Within HSE06, Pt2B in Pnnm is found to have a ΔHf of -0.37 eV atom⁻¹.

Within HSE06, LaScAg2Cd2P4 in P3m1, trigonal ((2+2) SL) is found to have a CBM effective mass of 0.50 mₑ.

HfZrFe7 in C2/m (2 + 2 superlattice) was studied in PBEsol, where its magnetic moment equals 1.45 μ_B/atom.

Mo in Im-3m, cubic was studied in EAM (force field), where its longitudinal sound speed in the polycrystalline material equals 6.465 km s⁻¹, its transverse elastic wave velocity in the polycrystal equals 3.483 km s⁻¹ and its Debye temperature from elastic constants equals 463.0 K. When Mo (Im-3m) is measured, the longitudinal speed of sound is 6.25 km/s (polycrystal, 295 K), the transverse speed of sound is 3505 m/s (293 K) and the Debye temperature is 380 K (bcc, 298 K).

Within r²SCAN+rVV10, BaPt2Cu2Au in Cccm, orthorhombic is found to have a DOS near EF (about ±0.4 eV) of 0.380 states/eV per atom.

Within r2SCAN, LaNbVSi2C in P4/mmm (1 + 1 superlattice) is found to have a mass density of 5.827 g/cm3, a ⟨dNN⟩ of 2.332 Å, an a of 4.210 Å, a c-axis length of 11.29 Å, an average distance between V and its 2 nearest neighbours of 2.105 Å and an average distance between Nb and its 2 nearest neighbours of 2.105 Å.

BaTiS3 in Pm-3m, cubic was studied in PBEsol, where its ΔHf equals -1.73 eV atom⁻¹.

Within PBEsol, RhAuCd2In2 in P4/mmm, tetragonal ((2+2) SL) is found to have an elastic constant C33 of 107.3 GPa, an elastic constant C44 of 16.94 GPa, a Poisson's ratio (Voigt–Reuss–Hill average) of 0.407, a longitudinal sound speed in the polycrystalline material of 3.373 km s⁻¹, a transverse elastic wave velocity in the polycrystal of 1.337 km s⁻¹ and a Debye temperature from elastic constants of 161.8 K.

Within r2SCAN, AuAlZn in P4/nmm, tetragonal ((1+1) SL) is found to have an atomic volume of 18.1 Å³ per atom.

Within WC, TiTaBi in P4/nmm, tetragonal (remark: doubtful: the average over energy may be far from the value at the Fermi level itself, and can even change the other way) is found to have a DOS near EF (about ±0.4 eV) of 0.735 states/eV per atom.

Within PET-OMat-S (machine-learned potential), Hf4Co2NiPd in Pmm2, orthorhombic ((1+1) SL) is found to have an arithmetic mean of the Voigt and Reuss shear moduli of 36.97 GPa, a Hill Young's modulus EH of 102.6 GPa, a Poisson's ratio (Voigt–Reuss–Hill average) of 0.388, a longitudinal sound speed in the polycrystalline material of 4.029 km s⁻¹, a transverse elastic wave velocity in the polycrystal of 1.725 km s⁻¹ and a Debye temperature from elastic constants of 227.3 K.

Co6Al5Ge in Cmmm, orthorhombic was studied in AM05 (remark: doubtful: it includes the strain energy of another functional's geometry), where its ΔHf equals -0.57 eV atom⁻¹.